In experiments on unstrained Ni3Ga (Cu3Au type, Pm-3m), the band gap is 0 eV (a metal, no gap). With r2SCAN+rVV10+SOC, we obtain for Ni3Ga (space group I4/mmm, no. 139) (ε = +1.5% along [110], all other strain components zero) a theoretical E_g of 0.00 eV. Calculations on BaSrLaRuO6 (space group F-43m, no. 216) with MACE-MPA-0 (machine-learned potential) (remark: not the ground state) yield a ΔH_f of -2.48 eV atom⁻¹. With LDA, we obtain for AgCu2SnSe4 (space group I-42m, no. 121) (remark: doubtful: it includes the strain energy of another functional's geometry) a ΔH_f of -0.08 eV atom⁻¹. With HSE06, we obtain for Zr6GeSb (space group Pm-3, no. 200) an average DOS within approximately ±0.2 eV of the Fermi level of 1.030 states/eV per atom. Calculations on MgGeO3 (space group R3, no. 146) (-3.6% (0001) biaxial strain, out-of-plane dimension fixed) with r2SCAN yield a strain energy of 44.69 meV/atom and a ⟨σ_∥⟩ (tension positive) of -21.93 GPa. Calculations on Ti2Pd4Ni2B (space group I4/mmm, no. 139) with MACE-MPA-0 (machine-learned potential) (remark: doubtful: the cell is unstable against strain in DFT) yield a bulk modulus B_0 of 161 GPa. Calculations on HfPtGe (space group Pnma, no. 62) (under biaxial strain of +0.5% in the (010) plane) with MACE-MPA-0 (machine-learned potential) yield a V/N of 17.1 A^3/atom. Calculations on ordered Mo0.5W0.5Pt2 (space group C2/m, no. 12) (+1.6% (100) biaxial strain, out-of-plane dimension fixed) with MGGAC yield a theoretical E_g of 0.00 eV. With r2SCAN+D3(BJ), we obtain for GeP (space group R-3m, no. 166) a bulk modulus B_0 of 42 GPa. Experimentally, B2O3 (Cmc21) has a density of 3.11 g/cm³ (B2O3-II) and a = 7.803 Å (XRD, on the paper's own axes). Calculations on beta-B2O3 (space group Cmc21, no. 36) with r2SCAN yield a calculated density of 3.089 g cm⁻³, a ⟨d_NN⟩ of 1.426 Å, a length of lattice vector a of 7.824 Å, a b-axis lattice constant of 4.624 Å, a cell length c of 4.138 Å and a minimum distance from B to any other atom of 1.378 Å. Calculations on RuGeO4 (space group Cmmm, no. 65) with PBEsol yield a ΔH_f of -1.34 eV atom⁻¹. With PET-MAD-S 1.6 (machine-learned potential), we obtain for Al3B4N6As (space group R3m, no. 160) a lowest q = 0 optical phonon frequency ν_opt (minus sign if imaginary) of 69.97 1/cm.